Computed values

At the DFT-r2SCAN level, Cd₃SeS₂ (110) (#36) (6.3 Å film) shows a computed band gap Eg of 2.3 eV. At the PBE+D3(BJ) level, Ag₄BrClI₂ (#107) shows a computed band gap Eg of 1.0 eV. According to DFT (LDA), costibite CoSbS (Pmn21) has a computed band gap Eg of 0.0 eV. Experimentally, CoSbS (Pbca) has a band gap of 0.62 eV (single crystal, 10 K, absorption edge in optical conductivity). At the DFT (LDA) level, scheelite ZrGeO₄ shows a computed band gap Eg of 3.6 eV. At the DFT-PBEsol level, Li₄SiGeO₆ (#8) shows a computed band gap Eg of 4.2 eV. At the DFT-PBEsol level, a 2D sheet of WMo₃Se₂Te₆ (#6) (2 layers) shows a computed band gap Eg of 0.0 eV. According to DFT-HSE06, Na₄CuPdF₈ (#2) has a computed band gap Eg of 3.4 eV. At the rSCAN level, LiAgF₂ (#31) shows a computed band gap Eg of 1.6 eV.